Calculated properties

| formula | symmetry | system | lab value | functional | mean atomic volume [Å3/atom] |
|---|---|---|---|---|---|
| Co2AuCuSn4 | P-3m1 | - | - | SG4 | 18.1 |
| orthorhombic MgHgZn₂Te₄ | Ama2 | - | - | GGA-PBEsol | 30.9 |
| tetragonal Ti₂Co₅NiAl₄ | I4/mmm | [001] axis strained uniaxially by +1% | - | HSE | 11.8 |
| tetragonal Mg₃NbIr₄ | P4/mmm | - | - | PET-OMat-S (machine-learned potential) | 15.4 |
| hexagonal-diamond Ge | P6₃/mmc | biaxially strained by +1.5% in the (112̄0) plane | unstrained Ge (Fd-3m): volume 22.64 Å³/atom (298 K, diffraction) | HSE | 23.5 |
| hexagonal Ti₄MgSiC₂ | P6̄m2 | - | - | MS1 | 14.2 |
| V3Co | Pm-3n | -3% uniaxial strain along [001] | - | GGA-PBEsol | 11.9 |
| rhombohedral Pb₃CdSe₂Te₂ | R3̄m | biaxially strained by -0.75% in the (112̄0) plane | - | GFN1-xTB (tight binding) | 27.5 |